hexagonal Ti6AlSiC4 (space group P-6m2) (under biaxial strain of +3% in the (0001) plane) was studied in PBE, where its density of electronic states g(E) within roughly 0.4 eV on either side of the Fermi level equals 0.310 states/eV per atom.

Within MS2, monoclinic Ga3Al3As2Sb4 (space group Cm) (under biaxial strain of -1.6% in the (100) plane) is found to have a hole effective mass m_h* harmonically averaged over directions of 0.197 m0.

Within PBE+D3(BJ), monoclinic HfTiCl8 (space group P2) (ε_[001] = +1.5%, uniaxial) is found to have a static dielectric constant ε_0 of 6.2.

B2 RuTa (space group Pm-3m) was studied in r2SCAN, where its density of electronic states g(E) within roughly 0.2 eV on either side of the Fermi level equals 1.518 states/eV per atom and its ⟨v_F⟩ equals 3.471 10⁵ m/s.

rhombohedral TiCu (space group R-3m) was studied in PBEsol, where its density of electronic states g(E) within roughly 0.2 eV on either side of the Fermi level equals 1.087 states/eV per atom and its ⟨v_F⟩ equals 3.440 10⁵ m/s.

Within LAK, LiNaTa2O6 (space group P4/mmm) (remark: doubtful) is found to have a hole effective mass m_h* harmonically averaged over directions of 1.683 m0.

cubic GaP (under biaxial strain of -2% in the (001) plane) was studied in PET-OMat-S (machine-learned potential), where its lowest optical-branch frequency at the BZ center (negative for an imaginary mode) equals 353.9 cm⁻¹.

orthorhombic RuIr3O8 (space group Cmmm) was studied in PBE, where its ΔH_f equals -0.87 eV atom⁻¹.

Within rigid-ion Morse (force field), monoclinic MgZn3O4 (space group C2/m) is found to have a lowest optical-branch frequency at the BZ center (negative for an imaginary mode) of 153.3 cm⁻¹.

LiInO2 (space group P41212) was studied in HSE06, where its calculated smallest direct gap equals 3.266 eV.

Within PW91, orthorhombic Na2PbPBr (space group Cmmm) (remark: doubtful) is found to have a density of electronic states g(E) within roughly 0.2 eV on either side of the Fermi level of 0.179 states/eV per atom.

α-Si3N4 (space group P31c) (-0.8% uniaxial strain along [0001]) was studied in PBE0@PBE, where its calculated E_g equals 6.73 eV. In experiments on unstrained Si3N4 (P31c), the optical gap is 5.6 eV (powder, diffuse reflectance edge).